First-principles data

PET-OMAD-S (machine-learned potential) gives trigonal C1 Si1 Sn6 [P3m1, trigonal] a volume of 27.6 Å³/atom.
DFT (PBEsol) predicts that tetragonal MgYPd<sub>2</sub> intermetallic [P4/mmm, tetragonal] has an elastic Debye temperature of 273.0 K.
TM gives CsIrS₂ [R3m, rhombohedral] a volume of 22.1 Å³/atom.
DFT-LDA predicts that rhombohedral Ca2 Cl1 P1 [R-3m, rhombohedral] has a lowest optical phonon at the zone centre (negative if imaginary) of 112.3 cm⁻¹.
HSE06+D3 gives monoclinic Cl1 Ga1 S1 [P2<sub>1</sub>/m, monoclinic] (remark: without LO-TO splitting) a top optical phonon of 442 cm-1.
Tersoff (force field) gives 15R-carborundum [R3m, rhombohedral] (-1.6% [11-20] uniaxial strain) (remark: without LO-TO splitting) a top optical phonon of 1000 cm-1. When unstrained SiC (15R, R3m) is measured, the highest zone-centre phonon is 965 cm⁻¹ (Raman).
HSE06 hybrid DFT predicts that hexagonal C1 Ge1 Ta1 Zr1 [P-6m2, hexagonal] (in the HfZrCGe lattice) has a density of states within about 0.2 eV of the Fermi level of 0.500 states/eV per atom.
WC gives tetragonal MnIr<sub>3</sub> intermetallic [P4/mmm, tetragonal] (biaxial ε<sub>∥</sub> = +0.75%, (110) plane) (remark: not the ground state) a density of states within about 0.4 eV of the Fermi level of 1.009 states/eV per atom and a largest spin moment on one atom of 2.354 μB.
HSE06 hybrid DFT predicts that tetragonal NbMo<sub>5</sub>Pt<sub>2</sub> intermetallic [P-4m2, tetragonal] (remark: doubtful: it includes the strain energy of another functional's geometry) has an energy of formation of -0.14 eV/atom.
DFT (PBEsol) predicts that rhombohedral Mg1 O6 Si1 Y2 [R-3, rhombohedral] has a volume of 10.2 Å³/atom.
r2SCAN+D3(BJ)-ATM gives rhombohedral potassium hexafluoroiodate(V) [R-3, rhombohedral] an energy of formation of -2.08 eV/atom.
vdW-DF predicts that orthorhombic calcium strontium gallium silicide CaSrGaSi [Amm2, orthorhombic] has a volume of 28.6 Å³/atom.
PET-OMAD-S (machine-learned potential) gives tetragonal HfTiZnIn intermetallic [P4mm, tetragonal] (biaxial ε<sub>∥</sub> = -1.2%, (001) plane) (remark: without LO-TO splitting) a top optical phonon of 235 cm-1.
r2SCAN meta-GGA gives Ti2CoSi [F-43m] a largest spin moment on one atom of 1.565 μB.
DFT (PBEsol) predicts that HfMo5Ga2 [P-4m2] (remark: without LO-TO splitting) has a top optical phonon of 287 cm-1.
DFT (PBEsol) gives tetragonal copper indium aluminum telluride Cu<sub>2</sub>InAlTe<sub>4</sub> [I-4, tetragonal] a mean electron mass of 0.06 m_e.
DFT (PBEsol) predicts that Ca4Si2Se7S [Pm] has an energy of formation of -1.37 eV/atom.
PBEsol+U predicts that tetragonal Ca1 N4 Si2 Zn1 [I-4, tetragonal] has a mean electron mass of 0.35 m_e.
PET-MAD-S 1.6 (machine-learned potential) predicts that orthorhombic As1 Mg2 N3 [Cmc2<sub>1</sub>, orthorhombic] has a volume of 12.0 Å³/atom.
r2SCAN-L predicts that trigonal indium telluride In<sub>2</sub>Te [P-3m1, trigonal] has a volume of 32.1 Å³/atom.
RPA@r2SCAN gives zeta-V<sub>4</sub>C<sub>3</sub> an energy relative to the Cmmm structure of 0.82 meV/atom.
evGW@r2SCAN predicts that tetragonal gold aluminum sulfide AuAlS<sub>2</sub> [P4<sub>2</sub>/m, tetragonal] has a calculated smallest direct gap of 5.283 eV.
r2SCAN meta-GGA gives orthorhombic TaVGa intermetallic [Imma, orthorhombic] (biaxial ε<sub>∥</sub> = -0.5%, (100) plane) a density of states within about 0.2 eV of the Fermi level of 0.668 states/eV per atom, an energy relative to the unstrained cell of 0.819 meV/atom and a mean in-plane stress, positive in tension of -1.813 GPa.
r2SCAN meta-GGA predicts that hexagonal InGaO<sub>3</sub> has a lattice constant a of 3.321 Å, a lattice constant c of 12.04 Å, a density of 6.713 g/cm³, a mean distance to the nearest neighbour of 1.988 Å, a shortest distance from In to its first shell of neighbours of 2.188 Å and a longest distance from In to its first shell of neighbours of 2.188 Å. When it is measured, a = 3.31, c = 12.039 Å (diffraction).